| Compound | Symmetry | Case | expt. | Method | Remark | Result |
|---|---|---|---|---|---|---|
| rock-salt zinc oxide | Fm-3m, cubic | - | ZnO (P63mc): volume 11.90 Å³/atom (293 K, diffraction) | DFT (PBEsol) | - | atomic volume 9.8 Å³/atom |
| SrMgC2O6 | Pmc2_1, orthorhombic | - | - | SevenNet-l3i5 (machine-learned potential) | - | θD^el 392.4 K |
| fcc copper | - | (111)-oriented surface, t_film = 12.6 Å | - | DFT (PBE) | - | average nearest-neighbor distance 2.563 Å; film thickness t from the outermost nuclear positions 10.45 Å; shortest nearest-neighbor distance 2.561 Å |
| Ga3Al5Sb2As6 | Cm, monoclinic | - | - | TPSS | - | hole effective mass mh* harmonically averaged over directions 0.164 m_0 |
| Sb2Se2Te | R3m, rhombohedral | 2D sheet, 3-layer stack | - | PBE+D2 | doubtful | E_vac − E_VBM 5.39 eV |
| Na4SrCaV8O24 | P422, tetragonal | - | - | PET-OMAD-S+D3(BJ) (machine-learned potential) | - | atomic volume 13.7 Å³/atom |
| Ga3Te4 | I41/amd | Sn substituting for Ga (6-fold site), 1 in 12 | - | DFT (PBEsol) | - | a 8.273 Å; c 11.74 Å; mean distance between the dopant and its 6 nearest neighbours 3.013 Å; ΔV_atom/V_atom 1.927 % |
| MoW2Fe3Ge2 | Pmmm | - | - | rSCAN | doubtful: it includes the strain energy of another functional's geometry | formation energy 0.17 eV atom⁻¹ |